{"compound": "Al2SSe", "space_group": "P-6m2, #187", "method": "DFT-HSE06", "computed E_gap [eV]": 2.02}
{"compound": "pyrochlore Bi2Sn2O7", "space_group": "Fd-3m", "method": "DFT (LDA)", "computed E_gap [eV]": 2.64, "lab value": "Bi2Sn2O7 (phase not stated): optical gap 2.79 eV (powder, direct-transition Tauc plot, UV-vis diffuse reflectance)"}
{"compound": "potassium hexafluororhodate(IV)", "space_group": "P-3m1, #164", "method": "HSE03", "computed E_gap [eV]": 1.76}
{"compound": "AgBr2K", "space_group": "P-3m1, #164", "system": "(0001) biaxial strain, ε = +1.5%", "method": "GW (G0W0 from PBE)", "computed E_gap [eV]": 3.93}
{"compound": "K2BiSbO6", "space_group": "R3", "system": "-4.5% biaxial strain in the (10-10) plane", "method": "PBE0@PBE", "computed E_gap [eV]": 3.58}
{"compound": "bismuth dioxide", "space_group": "P4_2/mnm, #136", "method": "rVV10", "computed E_gap [eV]": 0.00, "lab value": "BiO2 (C2/c): optical gap 2.0 eV (at an unstated temperature)"}
{"compound": "GaInN4Sb2", "space_group": "P3m1, #156", "method": "DFT-PBE", "computed E_gap [eV]": 0.00}
{"compound": "MoSeTe", "space_group": "P-3m1, #164", "system": "(0001) biaxial strain, ε = +3%", "method": "HSE06@PBE", "computed E_gap [eV]": 0.71}
{"compound": "BaHfO6SnSr", "space_group": "P4_2/mmc, #131", "method": "DFT-PBE", "computed E_gap [eV]": 3.48}
{"compound": "AlLi2NiO4", "space_group": "C2/m, #12", "method": "optB88-vdW", "computed E_gap [eV]": 0.00}
{"compound": "AlInO3", "space_group": "R3c, #161", "system": "(10-10) biaxial strain, ε = -0.5%", "method": "DFT-PBE", "computed E_gap [eV]": 2.29}
{"compound": "cobalt chloride", "system": "two-dimensional structure, isotropic in-plane strain of +3.6%", "method": "DFT-PBE", "computed E_gap [eV]": 0.50}
{"compound": "GeO4Ti", "space_group": "Cmmm, #65", "system": "lattice fixed to that of GeSiO4", "method": "GW (G0W0 from LDA)", "computed E_gap [eV]": 3.42}
{"compound": "wurtz-stannite AgCd2GaS4", "method": "DFT-PBE", "computed E_gap [eV]": 1.12, "lab value": "band gap 2.28 eV (single crystal, 297 K, optical absorption edge)"}
{"compound": "O2SnZn", "space_group": "P4/nmm, #129", "method": "vdW-DF-cx", "computed E_gap [eV]": 1.09}
{"compound": "cinnabar-type mercury selenide", "space_group": "P3_121, #152", "system": "(10-10) biaxial strain, ε = +1.5%", "method": "HSE06@PBE", "computed E_gap [eV]": 1.06, "lab value": "unstrained HgSe (F-43m): band gap 0.0 eV (zero-gap material)"}